C₄H₁₂F₄O₂S₂Sn₂ (P1̄), external pressure of 1.5 GPa by r2SCAN+D3(BJ) => unit-cell edge length a 5.393 Å, cell parameter along the b axis 7.501 Å, cell length c 7.550 Å, mass density 2.853 g/cm3, mean distance to the closest neighbouring atom 1.383 Å, shortest center-to-vertex distance in the S coordination polyhedron 1.537 Å [measured: C4H12F4O2S2Sn2 (P-1): a = 5.672, b = 7.76, c = 7.88 Å (single crystal, 100 K, single-crystal X-ray diffraction, on the paper's own axes)]
C₂H₁₂B₂N₂ (P2₁/c), external pressure of 4 GPa by ωB97X => calculated electronic band gap 12.7 eV
Ag1 As1 Cu2 S3 Se1 (Cm) by mBEEF (remark: doubtful: it includes the strain energy of another functional's geometry) => formation energy from the elements -0.2 eV atom⁻¹
Mo1 S7 Te1 W3 (P3m1) by rVV10 => bulk modulus K 57 GPa
Al1 Co2 Ga1 Mn2 Pd2 (P4̄m2) by r²SCAN => unit-cell edge length a 4.205 Å, cell length c 5.981 Å, mass density 8.436 g/cm3, mean distance to the closest neighbouring atom 2.576 Å
Al4 Si1 Sn1 Te2 (I4̄), ε_biax = -1% in the (001) plane by TASK => calculated min. direct gap 1.837 eV
Co3 Rh1 (P6̄m2), uniaxially strained by -0.5% along [0001] by GGA-PBEsol => DOS near EF (about ±0.2 eV) 1.129 states/eV per atom, mean Fermi velocity ⟨vF⟩ 2.870 10⁵ m/s, spin polarization around the Fermi energy -20.57 %, maximum local spin moment 1.716 μB, strain energy per atom 0.384 meV per atom, σ_uniaxial (tensile > 0) -1.912 GPa
TaCoIrNi (Pmmm) by LDA => net spin moment 0.1 Bohr magnetons per atom
Pb1 Pt10 Sn1 (Pmmm) by LDA => DOS near EF (about ±0.4 eV) 0.858 states/eV per atom
Hf3 Pt2 S7 Se3 (P3m1) by rev-vdW-DF2 => formation energy from the elements -1.1 eV atom⁻¹
Ba2LaTaO6 (C2/m) by GGA-PBEsol => average volume per atom 16 Å^3/atom
Pd2CuIn (P4/mmm) by r²SCAN => DOS near EF (about ±0.2 eV) 0.207 states/eV per atom, mean Fermi velocity ⟨vF⟩ 6.292 10⁵ m/s
CaTiPb2O6 (P4mm) by r²SCAN => average volume per atom 14 Å^3/atom
Br1 F3 Rb4 (Pmmm) by SOGGA11 => formation energy from the elements -2.2 eV atom⁻¹
Bi1 La4 Te3 (Cmmm) by r²SCAN => average volume per atom 35 Å^3/atom
As1 C2 Ti3 (P6₃/mmc), ε_biax = -1% in the (101̄0) plane by r2SCAN+D3(BJ) => DOS near EF (about ±0.4 eV) 0.398 states/eV per atom, strain energy per atom 2.196 meV per atom, average in-plane stress (tensile positive) -3.209 GPa